DFT results

| Crystal | Symmetry | Case | experiment | Functional | Remark | Result |
|---|---|---|---|---|---|---|
| N4 Na2 Nb1 Ta1 | C2/m | - | - | DFT-PBE | doubtful | hole effective mass (harmonic mean over directions) 0.339 m0 |
| AlPN2 | R3m | - | - | DFT (LDA) | - | cell volume per atom 10.1 Å³/atom |
| Pd1 Ru1 Zn2 | Pmm2 | ε_biax = +0.5% in the (010) plane | - | DFT (LDA) | - | lattice parameter a 2.667 Å; b 4.119 Å; unit-cell parameter c 4.892 Å; D_calc 10.45 g/cm³; avg. NN distance rNN 2.590 Å; smallest first-neighbour distance of palladium 2.604 Å |
| Cr2 N5 Ti3 | C2/m | - | - | rVV10 | - | total magnetic moment per atom 0.39 μ_B/atom |
| O10 Ta3 V1 | Amm2 | +1.5% shear, axes [001] and [100] | - | DFT-PBEsol | - | avg. NN distance rNN 1.820 Å; maximum first-shell bond length around oxygen 1.988 Å |
| Ir2 Rh1 Ta1 | P4/mmm | - | - | DFT-PBEsol | - | frequency of the lowest Γ-point optical mode (negative values denote imaginary frequencies) 128.3 1/cm |
| Au1 Ni3 Sn4 | P2/m | - | - | SevenNet-l3i5 (machine-learned potential) | - | E_f -0.23 eV atom⁻¹ |
| alpha-quartz silicon(IV) oxide | - | under an applied pressure of 20 GPa | SiO2 (P42/mnm) at ambient pressure: optical gap 8.75 eV (single crystal, 290 K, optical absorption threshold) | HSE06@PBE | - | calculated lowest direct bandgap 8.632 eV |
| Ti2NbHfSi4 | Pmm2 | on the lattice of Ti2NbVSi4 | - | revPBE | - | density of electronic states g(E) within roughly 0.2 eV on either side of the Fermi level 0.511 states/eV per atom |
| ordered Ge0.5Si2.5N4 | I-4 | ε_biax = +2% in the (110) plane | - | GFN1-xTB (tight binding) | - | calculated band gap Eg 4.26 eV |
| ordered Cd0.5Zn0.5S | P-4m2 | - | - | PBE0 | - | calculated band gap Eg 3.34 eV |
| Fe1 Ge1 Sc1 | P-62m | ferromagnetic configuration | - | LAK | doubtful: it includes the strain energy of another functional's geometry | E_f -0.46 eV atom⁻¹ |
| edgarbaileyite (Hg6Si2O7) | - | ε_biax = +1% in the (010) plane | unstrained Hg6Si2O7 (C2/m): volume 16.74 Å³/atom (diffraction) | DFT-PBEsol | - | cell volume per atom 16.9 Å³/atom |
| La2 P2 Te1 Zn1 | P-6m2 | - | - | GW (G0W0 from PBEsol) | - | calculated lowest direct bandgap 2.374 eV |
| ε-TiH2 | I4/mmm | +1% biaxial strain in the (110) plane | - | DFT-PBEsol | - | density of electronic states g(E) within roughly 0.2 eV on either side of the Fermi level 0.412 states/eV per atom; average band velocity magnitude at EF 2.258 10⁵ m/s; strain-induced change in total energy 0.357 meV/atom; average in-plane stress (σxx + σyy)/2 (tensile > 0) 0.496 GPa |
| B2 N1 P1 | Cm | -1.2% strain applied along the [001] axis | - | PBE+D3 | - | calculated band gap Eg 0.00 eV |